Calculations on Sr₃InNbO₇ in I4mm with SevenNet-l3i5 (machine-learned potential) yield an atomic volume of 15.2 A^3/atom.
With PET-MAD-S 1.6 (machine-learned potential), we obtain for Cd5S2SeTe2 in R3m (-2.25% uniaxial strain along [0001]) an atomic volume of 29.5 A^3/atom.
With SevenNet-l3i5 (machine-learned potential), we obtain for TeMoO6 in P4mm an atomic volume of 14.3 A^3/atom.
Calculations on Ag in Fm-3m (at 3 GPa) with DFT (r2SCAN) yield an atomic volume of 16.9 A^3/atom. In experiments on Ag (Fm-3m) at ambient pressure, the volume is 17.05 Å³/atom (293 K, diffraction).
With DFT (PBE), we obtain for Na₃SbO₃ in I-43m (external pressure of 9 GPa) an atomic volume of 13.6 A^3/atom.
With PET-OMat-S (machine-learned potential), we obtain for ordered Si₀.₅Ge₀.₅ in P6₃/mmc (remark: doubtful: it relaxed to a cell whose proportions differ from the given one's by over 8%) an atomic volume of 18.4 A^3/atom.
Calculations on Mn2FeTaO6 in R3 with PBE+U yield an atomic volume of 11.5 A^3/atom.
With DFT (PBEsol), we obtain for CsCl-type RuSi in Pm-3m (uniaxial strain ∥ [001]: -3%) an atomic volume of 12.2 A^3/atom.
Calculations on TiSiO₄ in Cmmm with PBEsol+U yield an atomic volume of 9.1 A^3/atom.
Calculations on Ga₂Pb in P-3m1 with DFT-LDA yield an atomic volume of 22.5 A^3/atom.
Calculations on layered LiCoO₂ in R-3m (ε_biax = -0.5% in the (11-20) plane) with PET-MAD-S 1.6 (machine-learned potential) yield an atomic volume of 7.9 A^3/atom. When unstrained LiCoO2 (R-3m) is measured, the volume is 8.04 Å³/atom (298 K, diffraction).
With DFT (r2SCAN), we obtain for PbSnSTe in Pmm2 (ε_biax = +0.5% in the (001) plane) an atomic volume of 31.4 A^3/atom.
Calculations on BiIn₂GaO₆ in R3 with DFT (PBE) yield an atomic volume of 13.3 A^3/atom.
Calculations on LaLuTa₂O₈ in C2 with DFT (PBE) yield an atomic volume of 13.0 A^3/atom.
With PBE+D3(BJ), we obtain for NaHg3O2 in Pmma an atomic volume of 19.6 A^3/atom.
Calculations on ilmenite-type MgSnO₃ (external pressure of 2.5 GPa) with DFT (PBEsol) yield an atomic volume of 11.2 A^3/atom.